Simulation summary

trigonal Al2BAs3 (P3m1), biaxial ε∥ = +3%, (0001) plane by GGA-PBEsol -> E_strain 17.46 meV atom⁻¹, mean biaxial stress (tension positive) 4.524 GPa
NbTe2Br2 (P-1), +4.5% biaxial strain in the (001) plane, other dimensions held by HSE06+D3(BJ) -> calculated E_gap 1.20 eV
rhombohedral magnesium calcium sulfide MgCaS2 (R-3m) by PBEsol+D3(BJ) -> E_form -2.00 eV/atom
monoclinic copper tin lead sulfide Cu4SnPbS6 (Cm) by GGA-PBEsol -> E_form -0.32 eV/atom
Cu2Al3 (P-3m1) by DFT-LDA -> electronic density of states near the Fermi level (within about 0.2 eV) 0.257 states/eV per atom
tetragonal Cs2TaOCl5 (I4mm) by HSE -> calculated lowest direct band-gap energy E_dir 4.203 eV, hole effective mass mh* harmonically averaged over directions 2.196 m_e
orthorhombic rubidium iron iridium arsenide Rb2FeIr3As4 (C222) by GGA-PBEsol -> calculated E_gap 0.00 eV
Ti3S2Se3Te (P3m1) by r2SCAN+rVV10 -> electronic density of states near the Fermi level (within about 0.2 eV) 0.288 states/eV per atom
orthorhombic hafnium zirconium nitride Hf2ZrN (Immm) by SevenNet-l3i5 (machine-learned potential) -> cell volume per atom 17.6 Å^3/atom
tetragonal platinum boride PtB (I4/mmm) by HSE -> cell volume per atom 13.5 Å^3/atom; vs observed: PtB (P63/mmc): volume 9.91 Å³/atom (diffraction)
tetragonal Ba2HFI2 (P-4m2), uniaxial [110] strain of -0.8% by GGA-PBEsol (remark: without LO-TO splitting) -> highest phonon wavenumber at q = 0 (without LO–TO splitting) 762 cm^-1
Hf2Ir6C (Fm-3m) by r²SCAN -> ρ 19.49 g cm⁻³, avg. NN distance rNN 2.226 Å, lattice constant a 8.035 Å, average first-shell bond length around the Ir site 2.051 Å
tetragonal cadmium phosphide CdP2 (I4_122) by PET-MAD-S 1.6 (machine-learned potential) -> cell volume per atom 22.6 Å^3/atom; vs observed: CdP2 (Pna21): volume 23.07 Å³/atom (diffraction)
orthorhombic ordered Ge0.25Si0.75 (Pmmn), biaxial ε∥ = +1.5%, (001) plane by GGA-PBEsol -> cell volume per atom 21.0 Å^3/atom
monoclinic sodium gold tin selenide NaAuSnSe2 (P2/c) by r²SCAN -> ρ 6.001 g cm⁻³, avg. NN distance rNN 2.615 Å, lattice constant a 7.301 Å, b 4.969 Å, unit cell dimension c 7.725 Å, conventional-cell β 101.2 degrees
rhombohedral H3OCl (R3m) by MS2 (remark: doubtful: it includes the strain energy of another functional's geometry) -> E_form -0.83 eV/atom
monoclinic Li2CdGeSe2Te2 (C2) by B3PW91 -> calculated lowest direct band-gap energy E_dir 2.260 eV
trigonal TlGeSbI6 (P312) by WC -> E_form -0.57 eV/atom
orthorhombic lutetium copper oxide Lu2CuO4 (Cmce) by HSE -> calculated E_gap 0.00 eV
rhombohedral cesium iridium sulfide CsIrS2 (R-3m) by r²SCAN (remark: doubtful) -> electronic density of states near the Fermi level (within about 0.2 eV) 0.437 states/eV per atom
SrCa2Al (P4/mmm) by HSE -> wavenumber of the lowest-lying optical phonon at the Brillouin zone centre (negative if imaginary) 64.41 cm^-1
monoclinic ordered Pd4Sn0.5Ge0.5 (C2/m) by HSE03 -> calculated E_gap 0.00 eV
tetragonal potassium gold selenide KAuSe2 (P4/mbm), (100) biaxial strain, ε∥ = -3%, ε⊥ = 0 by r²SCAN -> calculated lowest direct band-gap energy E_dir 1.309 eV
tetragonal Sr4Sb2O (I4mm) by SevenNet-l3i5 (machine-learned potential) -> stiffness matrix element C44 15.58 GPa, isotropic Poisson ratio (VRH) 0.292, polycrystalline longitudinal elastic wave velocity vl 3.634 km/s, transverse acoustic velocity vT in polycrystalline form 1.971 km/s, elastic Debye temperature θD 207.9 K
orthorhombic ordered Hg0.6Zn0.4S (Imm2) by GGA-PBEsol (remark: without LO-TO splitting) -> highest phonon wavenumber at q = 0 (without LO–TO splitting) 312 cm^-1
triclinic AsOF (P-1), at a pressure of 8 GPa by HSE06+D3 -> calculated E_gap 4.99 eV
monoclinic sodium copper gallium fluoride Na2CuGaF6 (C2/m) by r²SCAN -> average electron effective mass 0.76 m_e
rhombohedral sodium manganese hydride Na3MnH6 (R-3), biaxial ε∥ = -3.6%, (11-20) plane by r2SCAN+rVV10 -> cell volume per atom 10.0 Å^3/atom
tetragonal BaSrCa2As2O (I4mm) by MS2 -> calculated lowest direct band-gap energy E_dir 1.008 eV
rhombohedral Sr2Pd3In intermetallic (R-3m) by optB88-vdW (remark: without LO-TO splitting) -> highest phonon wavenumber at q = 0 (without LO–TO splitting) 201 cm^-1
orthorhombic calcium platinum germanide CaPtGe (Imm2), at a pressure of 1.5 GPa by HSE -> cell volume per atom 19.5 Å^3/atom; vs observed: CaPtGe (Pnma) at ambient pressure: volume 19.59 Å³/atom (diffraction)
orthorhombic aluminum indium gallium nitride Al2InGaN4 (Amm2) by HSE -> calculated E_gap 2.92 eV